Calculated properties

tetragonal ferrous telluride, 2D slab, 4 layers thick by optB88-vdW -> work function 4.4 eV; vs lab value: FeTe (P4/nmm): work function 4.43 eV (film, 10 layers, (001) face, UPS)
MoNbS₄ [Cm], 2D slab, 3 layers thick by PBE+D3(BJ) -> work function 6.1 eV
(010)-oriented Au₃BiIn₂ surface [C2/m], 10.8 Å thick film by DFT-PBE -> work function 4.1 eV
(001)-oriented Ni₃Pd₂ surface [Immm], 19.9 Å thick film by DFT-PBEsol -> work function 4.7 eV
ClNZn₂ [R3m], 2D slab, 2 layers thick by optB88-vdW (remark: doubtful) -> work function 4.0 eV
(100)-oriented Au₂Ca₂Pb surface [P4/mbm], 11.9 Å thick film by DFT-r2SCAN -> work function 2.9 eV
MgP₂S₆Ti [C2], 2D slab, 2 layers thick by PBE+rVV10L (remark: not the ground state) -> work function 4.4 eV
VNbN2 [Cmc21], (110) surface, 3.9 Å film by DFT-PBEsol -> work function 3.0 eV